Simulation summary

Mg₂ZnCdO₄ [P4̄m2], +1% strain applied along the [110] axis by DFT-PBEsol -> mean transverse strain ε_trans -0.434 %
CdHg4ZnTe6 [Cm] by Stillinger-Weber (force field) (remark: without LO-TO splitting) -> top zone-centre optical mode 248 cm-1
MgCdSiGeO₆ [R3], ε_biax = +1.5% in the (0001) plane by HSE06@PBE -> theoretical VBM–CBM gap 4.20 eV
Ga₄PAs₂Sb [Amm2], +2% strain applied along the [010] axis by DFT-PBE -> average volume per atom 24.8 Å^3/atom
ZrSn₂GeSi₂N₈ [Pm], -4.5% uniaxial deformation along [001], cell otherwise fixed by DFT (LDA) -> elastic strain energy 11.24 meV/atom, longitudinal stress in uniaxial tension (+) or compression (−) -5.096 GPa
Hf₃Zr₃C₂N₂ [Pm], ε_biax = +1.6% in the (010) plane by DFT (LDA) -> average volume per atom 14.4 Å^3/atom
ordered Mg₀.₅Cd₀.₅ [P3m1], ε_biax = +3% in the (0001) plane by DFT-PBE -> mean in-plane stress σ_∥ (positive = tensile) 1.456 GPa
Ba₆PtSnO₂ [P4/mmm] by WC -> average DOS within approximately ±0.2 eV of the Fermi level 0.567 states/eV per atom
ScTeCl, isolated sheet by DFT (LDA) -> ionization potential (IP) 7.09 eV
NaCl-type tin selenide, +0.75% strain applied along the [001] axis by DFT-PBEsol -> density 6.232 g cm⁻³, average nearest-neighbor distance 2.967 Å, minimum first-shell distance around Sn 2.967 Å, maximum first-shell bond length around tin 2.991 Å, mean transverse strain ε_trans -0.052 %; vs expt.: unstrained SnSe (orthorhombic, Pnma): density 6.18 g/cm³
Li2TaNbO6 [R3] by PBEsol0 -> theoretical VBM–CBM gap 5.72 eV
cesium strontium chloride [Cm] by PBE0@PBE -> theoretical minimum direct band gap 7.352 eV
Bi₂SSeTe, isolated sheet by HSE03 -> theoretical minimum direct band gap 1.621 eV
GaS, sheet, +6% uniaxial strain in its plane, at right angles to a shortest lattice vector, other dimensions held by DFT-PBE -> average nearest-neighbor distance 2.389 Å, height difference Δz between the highest and lowest atoms 4.564 Å, minimum first-shell distance around S 2.389 Å, maximum first-shell bond length around sulfur 2.434 Å
BaSrHf₂O₆ [Cmmm] by DFT-PBEsol -> directional harmonic mean hole mass ⟨1/m_h*⟩⁻¹ 1.191 mₑ
CdHgZn₃S₅ [R3m], ε_biax = +0.8% in the (0001) plane by PET-OMat-S (machine-learned potential) -> average volume per atom 22.9 Å^3/atom
InGaAl₂O₆ [Cm], ε_biax = -1.5% in the (010) plane by DFT-PBEsol -> m_e* 0.30 mₑ
PbGe₃ [P3m1] by DFT-PBE -> average volume per atom 28.7 Å^3/atom
ordered Cs₀.₅Na₀.₅Cl [Cmcm] by DFT-PBE -> enthalpy of formation -1.89 eV atom⁻¹
MnFeCo₃Ni₃ [P4̄m2], ε_biax = +1.2% in the (001) plane by DFT (LDA) -> theoretical VBM–CBM gap 0.00 eV
ordered SnS₁.₅Se₀.₅ [P3m1], +1% (0001) biaxial strain, out-of-plane dimension fixed by PBE+D3(BJ) -> theoretical VBM–CBM gap 0.69 eV
Sc₂InGaN₄ [Pmm2] by PET-OMat-S+D3(BJ) (machine-learned potential) -> average volume per atom 11.2 Å^3/atom
ScHf₅ [P6̄2m] by rSCAN (remark: doubtful: it includes the strain energy of another functional's geometry) -> enthalpy of formation -0.01 eV atom⁻¹
Cd3Mg3S5Se [Pmm2] by DFT-PBEsol -> bulk modulus B 79 GPa
Pb₆CdZnSe₈ [P2/m] by PET-OMAD-S (machine-learned potential) (remark: without LO-TO splitting) -> top zone-centre optical mode 151 cm-1
lanthanum yttrium oxide [C2/m], ε_biax = -3% in the (001) plane by mBJ -> m_e* 2.42 mₑ
LaYSc₂O₆ [P3m1] by DFT-PBE -> average volume per atom 13.4 Å^3/atom
BiSe2 [Pa-3] by PET-MAD-S 1.6 (machine-learned potential) (remark: doubtful: it includes the strain energy of another functional's geometry) -> energy per atom referenced to the C2/m structure 216.8 meV/atom
PdPtSi₂ [P2₁/m], -1.5% uniaxial deformation along [010], cell otherwise fixed by DFT-PBEsol -> average nearest-neighbor distance 2.422 Å, minimum first-shell distance around Pt 2.428 Å, maximum first-shell bond length around platinum 2.897 Å
strontium zinc tungstate [P2₁/c] by DFT-PBEsol -> unit-cell edge length a 5.613 Å, cell parameter along the b axis 5.607 Å, unit-cell edge length c 9.694 Å, density 6.944 g cm⁻³, average nearest-neighbor distance 2.058 Å, β angle of the conventional unit cell 125.3 degrees; vs expt.: a = 5.632 Å (powder XRD, on the paper's own axes)
Al₄TeSeS₂ [P3m1], +0.75% strain applied along the [11̄00] axis by DFT (LDA) -> theoretical VBM–CBM gap 0.23 eV
CSi₁₁ [P3m1] by DFT-r2SCAN -> average DOS within approximately ±0.4 eV of the Fermi level 0.055 states/eV per atom